* Ni6SiGe in P4/mmm, +1% uniaxial strain along [100]: PBEsol theoretical band gap 0.00 eV
* tetragonal Hf3Co4Ga in #123: BLYP density of states within about 0.2 eV of the Fermi level 0.802 states/eV per atom, spin polarisation near the Fermi level 1.87 %, largest spin moment on one atom 0.446 μB
* monoclinic CuGeF4 in #15, at a pressure of 3 GPa: HISS theoretical band gap 4.08 eV
* trigonal MnSe in #164, +2% isotropic strain within the (0001) plane: TPSSh theoretical smallest direct gap 2.386 eV, largest spin moment on one atom 4.343 μB, median energy of the optical transitions 5.855 eV [expt.: MnSe (F-43m): band gap 3.4 eV (film)]